First-principles data

Q: What does RPBE give for SrPd6As4 (P-6m2) (remark: −0.27 eV and −0.27 eV on other faces)?
A: The adsorption energy of H by RPBE is -0.039 eV.

Q: What does r2SCAN+rVV10 give for Cu₂TcCl₆ (R-3, rhombohedral)?
A: The bulk modulus is 24 GPa.

Task: estimate the a search for surface states (r2SCAN+rVV10) result for InSbTe (Pnma, orthorhombic).
Answer: computed reach of empty surface states into the gap 0.00 eV, computed reach of filled surface states into the gap 0.00 eV and computed part of the gap that surface states fill 0.00 eV

Q: What does r2SCAN give for CuCdSb(210) surface (F-43m, cubic)?
A: The surface energy is 0.6 J/m2.

Task: estimate the r2SCAN result for V₆CoNi(211) surface (Pm-3, cubic) (nonmagnetic calculation).
Answer: surface energy 3.1 J/m2

Task: estimate the r2SCAN result for TiVO3 (R3c).
Answer: largest atomic moment 1.76 μB, magnetisation 0.00 T and lead of parallel spins over the best other order -116 meV per magnetic atom

Task: estimate the PBEsol result for LuRuB₂(210) surface (Pnma, orthorhombic).
Answer: surface energy 2.5 J/m2

Task: estimate the r2SCAN result for InP₃ (R-3m, rhombohedral).
Answer: density 4.23 g/cm³, cohesive energy 3.28 eV/atom and states at Fermi level 0.10 per eV per atom

Q: What does the study of adsorption in HSE06 (starting from r2SCAN's structures) give for CuGa₂AsS₂(001) surface (I-4m2, tetragonal)?
A: The adsorption energy of O by HSE06 is 2.13 eV, the adsorption energy of S by HSE06 is 1.38 eV and the adsorption energy of O less that of S by HSE06 is 0.75 eV.

Q: What does the RPA on formation and cohesion (on r2SCAN's orbitals) give for Hf₃ZrN (Cm, monoclinic) (remark: from hcp Zr)?
A: The formation energy by the RPA is -0.74 eV per atom.

Task: estimate the r2SCAN, against HSE06's band edges result for interstitial Li in Zr₅Ti₇O₂₄ (Pc, monoclinic).
Answer: defect's donor level, below the conduction-band bottom 0.56 eV and defect's deepest level, from the nearer band edge 0.56 eV

Task: estimate the r2SCAN+rVV10 result for La2MgCu2 (P4/mbm).
Answer: elongation of the equilibrium shape 1, flatness of the equilibrium shape 1.05, share of the equilibrium shape on its main form of face 37 %, mean surface energy of the equilibrium shape 1.077 J/m², formation energy of a 5 nm particle 0.047 eV per atom and sphericity of the equilibrium shape 0.96

Task: estimate the rev-vdW-DF2 result for Bi₂SeS₂ (Pnma, orthorhombic).
Answer: formation energy -0.4 eV/atom

Q: What does an optimally tuned hybrid with spin-orbit coupling give for RuO₄ (P-43n, cubic)?
A: The computed band gap is 4.4 eV.

Task: estimate the r2SCAN result for the (11-20) surface of Li3AlH6 (R-3) (another cut) (remark: may be polar).
Answer: surface energy 1.0 J/m2

Q: What does r2SCAN give for TmCuAs₂ (P4/nmm, tetragonal) (remark: 4f moments left out)?
A: The net magnetic moment is 0.0 μB/atom.

Task: estimate the HSE06 result for Tl₃GdI₆ (C2, monoclinic).
Answer: computed least direct gap 3.74 eV and computed band gap with spin-orbit coupling 3.33 eV

Task: estimate the r2SCAN result for In₂O₃ (C2/m, monoclinic) (nonmagnetic calculation).
Answer: density 6.99 g/cm³ and cohesive energy 4.43 eV/atom
In the lab, In2O3 (D5_3, Ia-3) shows a density of 7.179 g/cm³. In the lab, In2O3 (Ia-3) shows a cohesive energy of 4.46 eV per atom (heats of formation).

Task: estimate the r2SCAN+U result for SrCoGe2O6 (C2/c).
Answer: net magnetic moment 0.0 μB/atom

Q: What does HSE06 give for Al2Se3 (Cc)?
A: The computed band gap is 2.9 eV.
In experiments on it, the band gap is 3.1 eV.

Q: What does r2SCAN give for Zr₃As (P4₂/n, tetragonal)?
A: The volume is 21 Å³/atom.

Task: estimate the LDA result for Hf₃SnN (Cmcm, orthorhombic).
Answer: shear modulus 60 GPa and Young's modulus 161 GPa

Q: What does HSE06 give for Mg₂ZnP₂ (P3m1, trigonal)?
A: The volume is 18 Å³/atom.

Q: What does RPBE give for the (101) surface of MnSi2 (P4/mmm)?
A: The adsorption energy of whole H2 in RPBE is -0.18 eV.